Q: What does vdW-DF2 give for Zn6WTi (P4/mmm) (+1% biaxial strain in the (001) plane)?
A: The density of states within about 0.2 eV of the Fermi level is 0.420 states/eV per atom, the energy relative to the unstrained cell is 1.562 meV/atom and the mean in-plane stress, positive in tension is 1.383 GPa.

Task: estimate the DFT-PBEsol result for HfTiC (R3m) (+1.5% biaxial strain in the (10-10) plane).
Answer: density of states within about 0.2 eV of the Fermi level 0.601 states/eV per atom, mean Fermi velocity 3.132 10⁵ m/s, energy relative to the unstrained cell 5.166 meV/atom and mean in-plane stress, positive in tension 4.180 GPa

Q: What does DFT-PBE give for Sn4Ni3 (C2/m) (+1% uniaxial strain along [010], other dimensions held)?
A: The density of states within about 0.2 eV of the Fermi level is 0.453 states/eV per atom, the energy relative to the unstrained cell is 0.776 meV/atom and the uniaxial stress, positive in tension is 1.430 GPa.

Q: What does DFT-PBE give for Pt2GaBi (Pmmn) (-1% biaxial strain in the (001) plane)?
A: The density of states within about 0.2 eV of the Fermi level is 0.390 states/eV per atom.

Q: What does DFT-PBE give for NiPdGeSi (Pmn21) (+1% biaxial strain in the (100) plane, other dimensions held)?
A: The density of states within about 0.2 eV of the Fermi level is 0.332 states/eV per atom, the energy relative to the unstrained cell is 2.585 meV/atom and the mean in-plane stress, positive in tension is 2.850 GPa.

Q: What does DFT-PBE give for AlCu3 (P4/mmm)?
A: The density of states within about 0.2 eV of the Fermi level is 0.298 states/eV per atom and the mean Fermi velocity is 10.67 10⁵ m/s.

Task: estimate the SCAN result for NiPd (P-6m2) (+2.25% biaxial strain in the (10-10) plane, other dimensions held) (remark: doubtful: the cells may be in different spin or electronic states, so their differences needn't come from the stated change).
Answer: density of states within about 0.2 eV of the Fermi level 1.947 states/eV per atom, mean Fermi velocity 2.195 10⁵ m/s, spin polarisation near the Fermi level -86.12 % and largest spin moment on one atom 0.956 μB

Q: What does DFT-PBE give for ordered ZrSe0.75S0.25 (Pm-3m) (remark: doubtful)?
A: The density of states within about 0.2 eV of the Fermi level is 0.808 states/eV per atom.

Q: What does rVV10 give for InGaNAs (R3m) (at 3 GPa)?
A: The density of states within about 0.2 eV of the Fermi level is 0.245 states/eV per atom.

Q: What does DFT-r2SCAN give for Fe2HfC (Fm-3m) (remark: doubtful)?
A: The density of states within about 0.2 eV of the Fermi level is 0.045 states/eV per atom.

Task: estimate the WC result for HgNiF3 (Pm-3m).
Answer: density of states within about 0.2 eV of the Fermi level 0.479 states/eV per atom, spin polarisation near the Fermi level -4.54 % and largest spin moment on one atom 1.712 μB

Task: estimate the r2SCAN+SOC result for Os3LuB2 (P6/mmm).
Answer: density of states within about 0.2 eV of the Fermi level 0.512 states/eV per atom

Task: estimate the DFT-PBEsol result for Co4N (Pm-3m) (+3.38% shear strain between [001] and [110]).
Answer: density of states within about 0.2 eV of the Fermi level 1.369 states/eV per atom, spin polarisation near the Fermi level -80.45 % and largest spin moment on one atom 1.926 μB
In experiments on Co4N (Pm-3m), the ordered moment is 1.48 μB (film, for Co, 300 K, XMCD).

Q: What does DFT-r2SCAN give for WNiAl2 (Fm-3m)?
A: The density of states within about 0.2 eV of the Fermi level is 0.760 states/eV per atom and the mean Fermi velocity is 4.271 10⁵ m/s.

Task: estimate the DFT-r2SCAN result for SnCuGa2 (Pmm2).
Answer: density of states within about 0.2 eV of the Fermi level 0.289 states/eV per atom

Q: What does SCAN give for NiFe5 (Cmmm) (at 7.5 GPa)?
A: The density of states within about 0.2 eV of the Fermi level is 0.592 states/eV per atom, the spin polarisation near the Fermi level is -50.87 % and the largest spin moment on one atom is 2.832 μB.

Task: estimate the r2SCAN+D4 result for L10 CuAu (+2% biaxial strain in the (001) plane).
Answer: density of states within about 0.2 eV of the Fermi level 0.293 states/eV per atom and mean Fermi velocity 12.22 10⁵ m/s

Q: What does DFT (LDA) give for Bi2Ga2Cd (Cmmm)?
A: The density of states within about 0.2 eV of the Fermi level is 0.496 states/eV per atom.

Task: estimate the DFT-PBE result for TaVC2 (P-6m2) (+2% uniaxial strain along [0001]).
Answer: density of states within about 0.2 eV of the Fermi level 0.502 states/eV per atom, energy relative to the unstrained cell 4.226 meV/atom and uniaxial stress, positive in tension 7.107 GPa

Q: What does DFT-PBE give for Ni3CoHf2Si4 (C222)?
A: The density of states within about 0.2 eV of the Fermi level is 0.518 states/eV per atom, the spin polarisation near the Fermi level is 1.25 % and the largest spin moment on one atom is 0.601 μB.

Q: What does DFT-r2SCAN give for lithium osmate (R-3c) (-1.5% biaxial strain in the (0001) plane)?
A: The density of states within about 0.2 eV of the Fermi level is 0.547 states/eV per atom, the energy relative to the unstrained cell is 4.390 meV/atom and the mean in-plane stress, positive in tension is -4.738 GPa.

Task: estimate the DFT-PBEsol result for nickel.
Answer: density of states within about 0.2 eV of the Fermi level 1.648 states/eV per atom, mean Fermi velocity 2.857 10⁵ m/s, spin polarisation near the Fermi level -79.51 % and largest spin moment on one atom 0.628 μB
In the lab, it shows an ordered moment of 0.6 μB (for Ni, reduced to saturation at 0 K).

Q: What does DFT-PBE give for Al4La (I4/mmm)?
A: The density of states within about 0.2 eV of the Fermi level is 0.496 states/eV per atom.

Task: estimate the PW91 result for IrTiO4 (Cmmm) (+1.8% shear strain between [010] and [100]).
Answer: density of states within about 0.2 eV of the Fermi level 0.382 states/eV per atom, energy relative to the unstrained cell 0.323 meV/atom and shear stress 0.532 GPa

Task: estimate the r2SCAN+rVV10 result for TiTa5N3 (Cm).
Answer: density of states within about 0.2 eV of the Fermi level 0.294 states/eV per atom

Task: estimate the rSCAN result for Ga2NP (R3m).
Answer: density of states within about 0.2 eV of the Fermi level 0.059 states/eV per atom

Task: estimate the vdW-DF-C09 result for Co3PdGeSi3 (R3) (-1% biaxial strain in the (0001) plane).
Answer: density of states within about 0.2 eV of the Fermi level 0.440 states/eV per atom

Task: estimate the DFT-PBE result for dinickel germanide (P63/mmc).
Answer: density of states within about 0.2 eV of the Fermi level 0.601 states/eV per atom

Task: estimate the DFT (LDA) result for NiCo2S4 (C2/m).
Answer: density of states within about 0.2 eV of the Fermi level 0.628 states/eV per atom

Task: estimate the DFT-PBE result for RuNbO4 (Cmmm).
Answer: density of states within about 0.2 eV of the Fermi level 0.678 states/eV per atom

Q: What does DFT-PBEsol give for VCr2As2I2 (C2/m) (+2% biaxial strain in the (001) plane)?
A: The density of states within about 0.2 eV of the Fermi level is 0.403 states/eV per atom, the spin polarisation near the Fermi level is 75.58 %, the largest spin moment on one atom is 2.974 μB, the energy relative to the unstrained cell is 3.836 meV/atom and the mean in-plane stress, positive in tension is 1.190 GPa.

Task: estimate the DFT (LDA) result for silver antimony selenide (R-3m) (on the lattice of AgAsSe2).
Answer: density of states within about 0.2 eV of the Fermi level 0.245 states/eV per atom and mean Fermi velocity 6.863 10⁵ m/s